Calculations on In2V5Nb in I4/mmm, #139 with LDA yield a volume of 15.1 Å³ per atom. Calculations on BeHg4SeTe4 in R3m, #160 with N12 yield a volume of 31.5 Å³ per atom. With r2SCAN, we obtain for AlZn2SrSi in C2, #5 a volume of 19.5 Å³ per atom. Calculations on ordered Cd0.25Zn0.75Te in P-4m2, #115 ((001) in-plane biaxial strain of -0.8%) with SevenNet-0 (machine-learned potential) yield a volume of 31.0 Å³ per atom. Calculations on Co2RuNb in P4/mmm, #123 with r2SCAN yield a volume of 12.7 Å³ per atom. Calculations on Zn3BeS4 in P-43m, #215 with r2SCAN+D4 yield a volume of 18.0 Å³ per atom. Calculations on WSr2O5 in C2/c, #15 ((001) in-plane biaxial strain of -2.4%) with r2SCAN yield a volume of 14.2 Å³ per atom. With SevenNet-l3i5 (machine-learned potential), we obtain for zinc-blende Si0.5Ge0.5 in F-43m, #216 a volume of 21.9 Å³ per atom. With LDA, we obtain for AgSbS in Pmn21 a volume of 22.1 Å³ per atom. With SCAN+rVV10, we obtain for SiC in Cmmm, #65 ((001) in-plane biaxial strain of +1.6%) a volume of 14.8 Å³ per atom. As measured, unstrained SiC (R3m) has a volume of 10.34 Å³/atom (diffraction). Calculations on ZnIn2SnN4 in I-4 with N12 yield a volume of 14.4 Å³ per atom. With BEEF-vdW, we obtain for HfSc3 in Immm, #71 a volume of 23.5 Å³ per atom.